Calculated properties

Compound  Symmetry  Case  lab value  Method  Remark  Calculated smallest valence-to-conduction band gap at the same k-point [eV]
ZrS2  P21/c  +1.2% biaxial strain in the (001) plane  -  DFT-PBEsol  -  0.995
ordered Ge₀.₂₅Si₀.₇₅O₂  P3  -1.2% biaxial strain in the (0001) plane  -  PBE0@PBE  -  7.514
ScAlGa6O12  P1  -0.75% biaxial strain in the (001) plane  -  DFT (r2SCAN)  -  3.419
ordered W₀.₇₅Mo₀.₂₅S₂  P6̄m2  -2.25% biaxial strain in the (0001) plane, other dimensions held  W0.75Mo0.25S2 (alloy, P63/mmc): band gap = 2.27 eV (1 layer, 300 K, scanning tunnelling spectroscopy)  MS2  -  1.744
InGaO₃  P6₃/mmc  -  InGaO3 (β-Ga2O3 type, C2/m): band gap = 3.3 eV (approximate)  LDA (VWN)  -  1.425
ordered Sn₀.₇₅Si₀.₂₅O₂  Immm  +1.5% biaxial strain in the (001) plane  -  HSE06@PBE  -  2.972
Ga₂AlN₃  Cm  +4.5% biaxial strain in the (100) plane, other dimensions held  Ga2AlN3 (alloy, P63mc): band gap = 4.09 eV (film, photoluminescence peak)  DFT-PBEsol  -  1.771
BaTiO₃  I4/m  -  BaTiO3 (P4mm): smallest direct gap = 3.05 eV (298 K, optical absorption)  HSEsol  -  3.990
cubic Rb₂SnI₆  -  -  -  DFT-PBE  doubtful: the gap is so narrow that the bands may be crossed or inverted  0.106
LaBiAl₂O₆  P4₂/mcm  -  -  rev-vdW-DF2  doubtful: the pseudopotential, basis or grid may have caused an error  2.914
RbBSe₃  P2₁/c  +0.8% biaxial strain in the (100) plane  -  r2SCAN+D3(BJ)  -  2.006
HfSe₂  -  two-dimensional crystal, +2.4% uniaxial strain in its plane, at right angles to a shortest lattice vector  -  DFT-PBEsol  -  1.215
Pb₂TiSnO₆  P4mm  +3.6% biaxial strain in the (110) plane, other dimensions held  -  DFT-PBEsol  -  2.022
MgPbSSe  P3m1  -  -  GW (G0W0 from LDA)  -  2.441
ZnGeBr6  -  sheet  -  PBE0@PBE  -  3.285
TiSnS4  P3m1  -  -  MS2  -  0.884